Computed values

Calculations on rhombohedral YOF in R-3m with PBEsol yield an electron band mass of 1.33 m_e. With PBEsol, we obtain for cubic ordered K0.25Na0.75Cl in Pm-3m a bulk modulus of 23 GPa. With LDA, we obtain for tetragonal TaMo in P4/nmm (using the WMo cell parameters) a N(E) within ~0.2 eV of E_F of 0.542 states/eV per atom and a Fermi-surface average of v_F of 7.881 10⁵ m/s. Calculations on cubic TaMo3 in Pm-3m with r²SCAN yield a crystallographic density D_x of 11.74 g/cm^3, an average nearest-neighbor distance of 2.862 Å, a lattice parameter a of 4.048 Å and a mean distance between the molybdenum site and the 12 closest atoms of 2.862 Å. With LDA, we obtain for wurtzite ZnO in P63mc (-2.25% biaxial strain in the (0001) plane) an electron band mass of 0.15 m_e. In the lab, unstrained ZnO (hexagonal, P63mc) shows an electron mass of 0.27 m_e (300 K). Calculations on hexagonal Zr2TaSbN4 in P-6m2 with PW91 yield a N(E) within ~0.2 eV of E_F of 0.403 states/eV per atom. With r²SCAN, we obtain for B2 CoAl (+2.25% equibiaxial strain in (111)) a basal-plane ρλ of 19.77 10⁻¹⁶ Ω m², a ρ_0λ along c of 20.97 10⁻¹⁶ Ω m², a strain-induced change in total energy of 15.73 meV per atom and an average in-plane stress (σ_xx + σ_yy)/2 (tensile > 0) of 9.582 GPa. Calculations on Li2CAs2 in I4/mmm with PBEsol yield a ΔE_f of 0.3 eV atom⁻¹. With PBEsol, we obtain for Hf3ZrC4 in Pm-3m a ΔE_f of -1.0 eV atom⁻¹. Calculations on InAlN2 in P3m1 (+0.8% biaxial strain in the (0001) plane) with PBE yield an average volume per atom of 13 A^3/atom. With PBEsol, we obtain for trigonal Ti2AgAl in P3m1 (remark: doubtful) a N(E) within ~0.2 eV of E_F of 0.542 states/eV per atom. Calculations on rhombohedral ZrTaSi2 in R-3m with r²SCAN yield a N(E) within ~0.2 eV of E_F of 0.540 states/eV per atom, a Fermi-surface average of v_F of 4.546 10⁵ m/s, a Voigt–Reuss–Hill shear modulus of 63.68 GPa, an E_VRH of 165.7 GPa, an elastic tensor component C11 of 223.5 GPa and an elastic tensor component C12 of 78.48 GPa. With mBJ, we obtain for tetragonal YScAl2N4 in P4mm a hole eff. mass (directional harmonic avg.) of 0.442 m_e. Calculations on cubic ordered RbBr0.75Cl0.25 in Pm-3m with PBEsol yield an aggregate compressional wave velocity V_P of 2.711 km s⁻¹, a polycrystalline shear wave velocity of 1.484 km s⁻¹ and a Debye temperature Θ_D from the average sound velocity of 145.3 K. With PBE+D3(BJ), we obtain for tetragonal LaAlGe in I4_1md (at 1.5 gigapascals) an average volume per atom of 22 A^3/atom. In experiments on LaAlGe (I41md) at ambient pressure, the volume is 23.23 Å³/atom (diffraction). With PBEsol, we obtain for tetragonal InAl2P2As in I-4m2 (using the GaAl2P2As cell parameters) a computed bandgap energy of 1.3 eV.